Computed values

Calculations on C2 Ca1 N2 Ni1 (space group R-3m) with r2SCAN yield an average volume per atom of 16.2 Å^3/atom.

With r2SCAN+U, we obtain for ZnNi2O4 (space group P4122) an average volume per atom of 9.8 Å^3/atom.

With r2SCAN+U, we obtain for F6 Fe5 H4 O4 (space group P-1) an average volume per atom of 10.2 Å^3/atom.

With r2SCAN+U, we obtain for iron(II) chromate (space group Cmcm) an average volume per atom of 11.9 Å^3/atom.

With r2SCAN, we obtain for As1 Mn1 Ni1 (space group Pnma) an average volume per atom of 14.4 Å^3/atom.

With r2SCAN, we obtain for Pd7 Sr12 (space group P-6) an average volume per atom of 31.9 Å^3/atom.

Calculations on Co2 Fe3 O8 V1 (space group C2/m) with r2SCAN+U yield an average volume per atom of 10.6 Å^3/atom.

With r2SCAN+U, we obtain for Br4 Co1 Li2 (space group Cmmm) an average volume per atom of 23.1 Å^3/atom.

Measurements on KCuCl3 (P21/c) find a volume of 24.06 Å³/atom (diffraction). Calculations on potassium copper trichloride (space group C2/m) with r2SCAN+rVV10 yield an average volume per atom of 26.8 Å^3/atom.

With r2SCAN+rVV10, we obtain for Cs1 Se4 Sn1 V1 (space group P-1) an average volume per atom of 32.4 Å^3/atom.

In experiments on RbCr4O8 (C2/m), the volume is 11.02 Å³/atom (diffraction). Calculations on hollandite-type RbCr4O8 with r2SCAN+U yield an average volume per atom of 11.0 Å^3/atom.

With r2SCAN, we obtain for Sr2BC2N2(CN) (space group Cm) an average volume per atom of 16.7 Å^3/atom.

Calculations on Mn1 Ta1 V1 (space group Amm2) with r2SCAN yield an average volume per atom of 14.4 Å^3/atom.

Calculations on Au1 Cs2 I6 Rh1 (space group Fm-3m) with r2SCAN+rVV10 yield an average volume per atom of 36.3 Å^3/atom.

With r2SCAN, we obtain for Na2AuAs (space group Cmcm) an average volume per atom of 22.4 Å^3/atom.

With r2SCAN+rVV10, we obtain for Cl2 Cs2 I4 Ti1 (space group I4/mmm) an average volume per atom of 38.1 Å^3/atom.

With r2SCAN+rVV10, we obtain for Cs3Cu8Se8 (space group Cm) (no spin) an average volume per atom of 24.4 Å^3/atom.

As measured, CsI (Pm-3m) has a volume of 47.62 Å³/atom (diffraction). With r2SCAN+rVV10, we obtain for CsCl-type CsI (space group Pm-3m) an average volume per atom of 46.7 Å^3/atom.

Calculations on As1 Fe2 O6 (space group Pmn21) with r2SCAN+U yield an average volume per atom of 10.4 Å^3/atom.

Calculations on As2 Cu4 Na1 (space group R-3m) with r2SCAN+rVV10 yield an average volume per atom of 15.9 Å^3/atom.

Experiment gives B1 Rb1 Se3 (P21/c) a volume of 26.77 Å³/atom (diffraction). With r2SCAN+rVV10, we obtain for B1 Rb1 Se3 (space group P21/c) an average volume per atom of 26.4 Å^3/atom.

With HSE06, we obtain for PtSi4P2 (space group Cm) an average volume per atom of 17.1 Å^3/atom.

With r2SCAN+rVV10, we obtain for Al1 As1 Br7 Cs1 (space group P3m1) an average volume per atom of 34.4 Å^3/atom.

With r2SCAN, we obtain for lithium zinc arsenide (space group P63mc) an average volume per atom of 16.6 Å^3/atom.